At the DFT (PBE) level, Ni2Cu3 (space group C2/m) (biaxial ε_∥ = +1.2%, (001) plane) shows a lattice constant a of 8.051 Å, a lattice constant b of 3.634 Å, a lattice constant c of 5.671 Å, a density of 8.828 g/cm³, a mean distance to the nearest neighbour of 2.504 Å and a shortest distance from Cu to its first shell of neighbours of 2.502 Å. At the DFT (PBE) level, TaRu2Ag (space group Fm-3m) shows a lattice constant a of 6.305 Å, a density of 13.01 g/cm³ and a mean distance to the nearest neighbour of 2.730 Å. According to DFT (PBE), Co2Pd3GeSb (space group Fd-3m) has a lattice constant a of 12.14 Å. At the DFT (PBE) level, Li3AlAs2Mo2O14 (space group P-1) shows a lattice constant a of 5.258 Å, a lattice constant b of 5.483 Å, a lattice constant c of 9.589 Å, a density of 3.992 g/cm³ and a mean distance to the nearest neighbour of 1.800 Å. As measured, Li3AlAs2Mo2O14 (P-1) has a = 5.213, b = 5.426, c = 9.474 Å (single crystal, 298 K, single-crystal X-ray diffraction, on the paper's own axes). According to DFT (PBE), Ge2Si3O10 (space group C2) (biaxial ε_∥ = -0.5%, (001) plane) has a lattice constant a of 10.51 Å, a lattice constant b of 10.21 Å, a lattice constant c of 7.898 Å, a density of 1.995 g/cm³, a mean distance to the nearest neighbour of 1.656 Å and a shortest distance from Si to its first shell of neighbours of 1.616 Å. According to DFT (PBE), Ta3Mo2CrN6 (space group C2/m) (-1.5% biaxial strain in the (001) plane) has a lattice constant a of 14.62 Å, a lattice constant b of 2.858 Å, a lattice constant c of 5.740 Å, a density of 12.06 g/cm³, a mean distance to the nearest neighbour of 2.149 Å and a shortest distance from N to its first shell of neighbours of 2.117 Å. According to DFT (PBE), ceria (cerium dioxide) (space group Fm-3m) has a lattice constant a of 5.464 Å, a density of 7.009 g/cm³, a mean distance to the nearest neighbour of 2.366 Å, a shortest distance from O to its first shell of neighbours of 2.366 Å and a longest distance from O to its first shell of neighbours of 2.366 Å. In the lab, it shows a = 5.411 Å (fluorite, powder, after six TPR/OSC redox cycles, XRD) and a density of 7.22 g/cm³. According to DFT (PBEsol), a two-dimensional structure of calcium hydride bromide (CaHBr) has a lattice constant a of 3.772 Å and a height between the outermost atoms of 5.246 Å. According to DFT (PBEsol), GdCuInO4 (space group I4mm) has a lattice constant a of 3.831 Å, a lattice constant c of 11.47 Å, a density of 7.885 g/cm³, a mean distance to the nearest neighbour of 2.083 Å, a shortest distance from O to its first shell of neighbours of 1.917 Å and a longest distance from O to its first shell of neighbours of 2.273 Å. At the DFT (PBEsol) level, wurtzite zinc oxide (space group P63mc) (biaxial ε_∥ = -0.75%, (0001) plane) shows a lattice constant a of 3.207 Å, a lattice constant c of 5.255 Å, a density of 5.774 g/cm³, a mean distance to the nearest neighbour of 1.965 Å, a shortest distance from Zn to its first shell of neighbours of 1.965 Å and a longest distance from Zn to its first shell of neighbours of 1.971 Å. Experiment gives unstrained ZnO (P63mc) a = 3.24, c = 5.18 Å (298 K). Experiment gives unstrained ZnO (hexagonal, P63mc) a density of 5606 kg/m³ (293 K). At the PBE+U level, GdTlIn8Se6 (space group I4/m) shows a lattice constant a of 8.709 Å and a lattice constant c of 12.50 Å. According to DFT (PBE), HfPdSi4 (space group Amm2) (4 GPa) has a lattice constant a of 3.566 Å, a lattice constant b of 3.977 Å, a lattice constant c of 12.77 Å, a density of 7.287 g/cm³, a mean distance to the nearest neighbour of 2.563 Å and a mean distance from the Pd site to its 10 nearest neighbours of 2.713 Å. According to DFT (PBE), Ta10Ge3Si3 (space group Fmm2) (+1.6% strain applied along the [100] axis) has a lattice constant a of 9.499 Å, a lattice constant b of 11.98 Å, a lattice constant c of 9.314 Å, a density of 13.23 g/cm³, a mean distance to the nearest neighbour of 2.620 Å and a shortest distance from Ge to its first shell of neighbours of 2.495 Å. According to DFT (PBE), In3AlSb3As (space group Pm) has a lattice constant a of 7.452 Å, a lattice constant b of 4.508 Å, a lattice constant c of 7.840 Å, a density of 5.118 g/cm³, a mean distance to the nearest neighbour of 2.719 Å and a β of the conventional cell of 90.28 °. At the DFT (PBE) level, AgIn2 (space group R3m) (-0.75% uniaxial strain along [11-20]) shows a lattice constant a of 3.465 Å, a lattice constant c of 20.81 Å, a density of 7.826 g/cm³, a mean distance to the nearest neighbour of 2.959 Å, a shortest distance from In to its first shell of neighbours of 2.955 Å and a longest distance from In to its first shell of neighbours of 3.465 Å. According to rev-vdW-DF2, a two-dimensional structure of SnGeSeTe (uniaxially strained by +1.6% along a shortest lattice vector) has a lattice constant a of 4.281 Å, a lattice constant b of 4.502 Å, a mean distance to the nearest neighbour of 2.730 Å, a height between the outermost atoms of 8.670 Å, a shortest distance from Sn to its first shell of neighbours of 2.726 Å and a longest distance from Sn to its first shell of neighbours of 3.216 Å. According to DFT (PBEsol), sodium bismuth sulfide (NaBiS2) (space group I41/amd) has a lattice constant a of 5.621 Å, a lattice constant c of 11.61 Å, a density of 5.360 g/cm³, a mean distance to the nearest neighbour of 2.799 Å, a shortest distance from Bi to its first shell of neighbours of 2.795 Å and a longest distance from Bi to its first shell of neighbours of 2.813 Å. According to DFT (PBEsol), a two-dimensional structure of TaWS4 has a lattice constant a of 3.231 Å, a lattice constant b of 5.613 Å, a mean distance to the nearest neighbour of 2.414 Å, a height between the outermost atoms of 3.121 Å, a shortest distance from Ta to its first shell of neighbours of 2.435 Å and a longest distance from Ta to its first shell of neighbours of 2.456 Å. According to DFT (PBEsol), La2BiSb3 (space group Aem2) (-2% biaxial strain in the (001) plane) has a lattice constant a of 17.62 Å, a lattice constant b of 6.255 Å, a lattice constant c of 6.336 Å, a density of 8.106 g/cm³, a mean distance to the nearest neighbour of 3.092 Å and a shortest distance from La to its first shell of neighbours of 3.207 Å. At the r2SCAN meta-GGA level, CaCu2O2 (space group I41/amd) (+0.8% uniaxial strain along [110]) shows a lattice constant a of 5.256 Å, a lattice constant c of 9.529 Å, a density of 5.026 g/cm³, a mean distance to the nearest neighbour of 1.932 Å, a shortest distance from Ca to its first shell of neighbours of 2.276 Å and a longest distance from Ca to its first shell of neighbours of 2.276 Å. According to DFT (PBE), LiCaInF6 (space group P-31c) has a lattice constant a of 5.366 Å, a lattice constant c of 9.995 Å, a density of 3.675 g/cm³ and a mean distance to the nearest neighbour of 2.107 Å. According to DFT (PBEsol), BiSc2InN4 (space group P4/mmm) (biaxial ε_∥ = +1%, (001) plane) has a lattice constant a of 4.723 Å, a lattice constant c of 4.692 Å, a density of 7.453 g/cm³, a mean distance to the nearest neighbour of 2.346 Å, a shortest distance from Sc to its first shell of neighbours of 2.346 Å and a longest distance from Sc to its first shell of neighbours of 2.361 Å. At the DFT (PBEsol) level, Ti3VO8 (space group C222) (-2% strain applied along the [100] axis) shows a lattice constant a of 5.224 Å, a lattice constant b of 9.554 Å, a lattice constant c of 5.378 Å, a density of 3.990 g/cm³, a mean distance to the nearest neighbour of 1.912 Å and a shortest distance from V to its first shell of neighbours of 1.895 Å. According to r2SCAN meta-GGA, natrite (sodium carbonate) (biaxial ε_∥ = -1.5%, (001) plane) has a lattice constant a of 8.680 Å, a lattice constant b of 5.197 Å, a lattice constant c of 6.039 Å, a density of 2.653 g/cm³, a mean distance to the nearest neighbour of 1.657 Å and a shortest distance from O to its first shell of neighbours of 1.285 Å. In experiments on Na2CO3 (C2/m), a = 8.92, b = 5.245, c = 6.05 Å (single crystal, 295 K, single-crystal X-ray diffraction, on the paper's own axes). In experiments on unstrained Na2CO3 (C2/m), the density is 2.532 g/cm³ (at STP).